Simulation summary

Q: What does PBEsol give for AlIn2N3 in Cmc2_1, No. 36?
A: The lattice parameter along the a axis is 10.19 angstrom, the length of lattice vector b is 5.864 angstrom, the length of lattice vector c is 5.447 angstrom, the D_calc is 6.095 g/cm³ and the mean nearest-neighbor separation is 1.981 angstrom.

Task: estimate the PBE result for BiNbO6Pb2 in Amm2, No. 38.
Answer: lattice parameter along the a axis 8.066 angstrom, length of lattice vector b 6.395 angstrom, length of lattice vector c 7.022 angstrom, D_calc 7.447 g/cm³, mean nearest-neighbor separation 2.070 angstrom and shortest Nb–neighbor distance in the first coordination shell 1.828 angstrom

Q: What does PBE give for BiLi2NbO6 in R-3, No. 148 (ε_biax = -1% in the (0001) plane)?
A: The lattice parameter along the a axis is 5.213 angstrom, the length of lattice vector c is 14.59 angstrom, the D_calc is 5.974 g/cm³, the mean nearest-neighbor separation is 1.974 angstrom, the shortest Bi–neighbor distance in the first coordination shell is 2.131 angstrom and the longest Bi bond length in the first coordination shell is 2.131 angstrom.

Task: estimate the r2SCAN result for CdS2SeTeZn3 in Cm, No. 8.
Answer: lattice parameter along the a axis 13.39 angstrom, length of lattice vector b 8.122 angstrom, length of lattice vector c 9.706 angstrom, D_calc 5.026 g/cm³, mean nearest-neighbor separation 2.427 angstrom and ∠(a, c) of the conventional cell 133.5 °

Q: What does PBEsol give for Ga6N5P in P3m1, No. 156 (ε_biax = +1% in the (0001) plane)?
A: The lattice parameter along the a axis is 3.306 angstrom, the length of lattice vector c is 16.21 angstrom, the D_calc is 5.620 g/cm³, the mean nearest-neighbor separation is 1.981 angstrom, the shortest Ga–neighbor distance in the first coordination shell is 1.942 angstrom and the longest Ga bond length in the first coordination shell is 1.999 angstrom.

Q: What does PBE give for tetragonal C2Sr in I4/mmm, No. 139?
A: The lattice parameter along the a axis is 4.128 angstrom, the length of lattice vector c is 6.813 angstrom, the D_calc is 3.194 g/cm³ and the mean nearest-neighbor separation is 1.767 angstrom.
In experiments on it, a = 4.11 Å and the density is 3.2 g/cm³ (tetragonal).

Task: estimate the PBE result for TiSi2O6 in C222.
Answer: lattice parameter along the a axis 5.179 angstrom, length of lattice vector b 9.493 angstrom, length of lattice vector c 5.855 angstrom, D_calc 2.308 g/cm³ and mean nearest-neighbor separation 1.650 angstrom

Q: What does PBE give for Co6LiP4 in P-6m2, No. 187 (ε_biax = -1% in the (11-20) plane)?
A: The lattice parameter along the a axis is 6.498 angstrom, the length of lattice vector c is 3.297 angstrom, the D_calc is 6.615 g/cm³, the mean nearest-neighbor separation is 2.245 angstrom, the shortest Co–neighbor distance in the first coordination shell is 2.159 angstrom and the longest Co bond length in the first coordination shell is 2.621 angstrom.